formula, space group, system, theory, remark, result, observed
As8IrPd3, R-3, "(0001) face, 3.5 Å slab", GGA-PBEsol, -, N(E) within ~0.2 eV of EF 0.430 states/eV per atom, -
Hf2SSe3, P2/m, "sheet, 2 layers", r²SCAN+D3(BJ), -, IP 5.99 eV, -
Ce2O2S, P-3m1, "(11-20) face, 3.9 Å slab", MS0, -, IP 2.17 eV, -
Ba3Y4O9, R3, "La substituting for Y (site 2 of 4), 1 in 8", PBE0, -, calculated largest gap near EF 5.482 eV; calculated E_gap (HOMO-LUMO) 5.482 eV, "undoped Ba3Y4O9 (R3): band gap 5.59 eV (powder, diffuse reflectance)"
Mg6SSe5, C2/m, -, GGA-PBEsol, -, low-frequency dielectric constant 17.1, -
Pd3V, Pm-3m, "cadmium dopant on a vanadium site (Cd_V), sublattice concentration 1/8", r²SCAN+D3(BJ)-ATM, -, N(E) within ~0.4 eV of EF 0.861 states/eV per atom; spin polarization ratio near the Fermi energy 49.38 %; largest local magnetic moment (spin contribution) 1.746 Bohr magnetons, -
Ge2SbS3, P-1, -, rVV10, -, N(E) within ~0.4 eV of EF 0.210 states/eV per atom, -
YNbSn, P4/nmm, "(100) surface, 6.2 Å film", MACE-MPA-0 (machine-learned potential), -, surface energy σ 1.31 J/m2, -
Hf2IrNZr, Cmcm, -, r²SCAN, -, cell parameter a 3.278 angstrom; cell parameter along the b axis 11.44 angstrom; cell length c 8.819 angstrom; D_calc 13.14 g/cc; nearest-neighbor distance averaged over all atoms 2.373 angstrom; minimum atomic pair distance r_min 2.280 angstrom, -
BiS2SbSc4, C2/c, -, PET-OMAD-S (machine-learned potential), -, incompressibility 73 GPa, -
InGa3N2As2, Pm, "neutral As-on-N antisite (next to 3 Ga and 1 In), 32-atom cell", r²SCAN, -, average outward displacement of the defect's nearest neighbors 0.345 angstrom; max. displacement of host atoms 0.361 angstrom, -
CoPdSi, P4/nmm, -, PBEsol+SOC, -, calculated Eg 0.00 eV, -
InO2Ti4Zn, P-6m2, "manganese dopant on a titanium site (Mn_Ti) (site 1 of 2), sublattice concentration 1/16", GGA-PBEsol, -, substitution energy 2.05 eV, -
Fe6Ge4Sc, R-3m, "(0001) face, 19.6 Å slab", vdW-DF2, not the ground state; doubtful: it includes the strain energy of another functional's geometry, surface energy σ 1.00 J/m2, -
ScZn3Zr2, P4/mmm, "(101) face, 12.4 Å slab", SG4, -, N(E) within ~0.2 eV of EF 0.931 states/eV per atom, -
GeS2, P42/nmc, "rhenium dopant on a germanium site (Re_Ge), sublattice concentration 1/8", r²SCAN+D3(BJ), -, substitution energy 1.25 eV, -
Cr2MnO8Ti, Cm, -, PET-OMat-S (machine-learned potential), -, average volume per atom 11.7 Å³/atom, -
chalcopyrite ZnGeP2, I-42d, "Pb substituting for Ge, 25% Pb", HSE, -, "cell parameter a 5.543 angstrom; cell length c 10.96 angstrom; ⟨dNN⟩ (dopant site, 4-fold coordination) 2.554 angstrom; per-atom volume change ΔV/V0 4.630 %", -
Fe12B5Si, Immm, -, MGGAC, -, N(E) within ~0.4 eV of EF 0.544 states/eV per atom; spin polarization ratio near the Fermi energy -39.48 %; largest local magnetic moment (spin contribution) 2.750 Bohr magnetons, -
Au5Pd5Sr2, Pmmm, "barium dopant on a strontium site (Ba_Sr) (next to 6 Au and 12 Pd), sublattice concentration 1/4", r²SCAN, -, substitution energy -0.01 eV, -
AuNiSn6, R-3, -, PET-OMat-S (machine-learned potential), -, lowest q = 0 optical phonon frequency ν_opt (minus sign if imaginary) 40.50 1/cm, -
B2W3, P4/mbm, "neutral missing tungsten atom (v_W) (4-fold site), 30-atom supercell", r²SCAN, -, average outward displacement of the defect's nearest neighbors -0.009 angstrom; max. displacement of host atoms 0.075 angstrom, -
AlIn3P2Sb2, Pm, -, HSE, -, calculated largest gap near EF 0.571 eV; calculated E_gap (HOMO-LUMO) 0.571 eV, -
BrCoTe, Pmmn, "atomically thin sheet, 1 monolayer", PBEsol+SOC, -, WF 5.64 eV, -